formula, space group, system, method, remark, result, experiment
Sc5Ga3N8, R-3m, -, hybrid DFT (HSE06), -, volume 10.5 Å³/atom, -
L12 Fe₃Ga, -, "(001) biaxial strain, ε∥ = +2%, ε⊥ = 0", r2SCAN+SOC, -, "density of states within about 0.2 eV of the Fermi level 0.485 states/eV per atom; largest spin moment on one atom 2.613 μB; largest orbital moment on one atom, in size 0.052 μB", unstrained Fe3Ga (Fm-3m): ordered moment 2.5 μB (for Fe)
tetragonal Ag1 In1 Pt2, "P4/mmm, #123", -, DFT-PBEsol, without LO-TO splitting, top optical phonon 186 cm-1, -
Ba2Bi3, Immm, -2% biaxial strain in the (001) plane, DFT-PBEsol, without LO-TO splitting, top optical phonon 116 cm-1, -
tetragonal Ag1 Al2 Hf2 Ni3, "P4̄m2, #115", -, DFT (r2SCAN), -, density of states within about 0.2 eV of the Fermi level 0.599 states/eV per atom, -
ScIr2In, Fm-3m, -, PET-OMAD-S (machine-learned potential), -, volume 16.2 Å³/atom, -
tetragonal Ni2 Si2 Y1, "I4/mmm, #139", "(110) biaxial strain, ε = -2%", hybrid DFT (HSE06), -, volume 14.4 Å³/atom, unstrained Ni2 Si2 Y1 (I4/mmm): volume 14.97 Å³/atom (diffraction)
Hf3PtS3Se5, P3m1, -, hybrid DFT (HSE06), -, calculated band gap 0.74 eV, -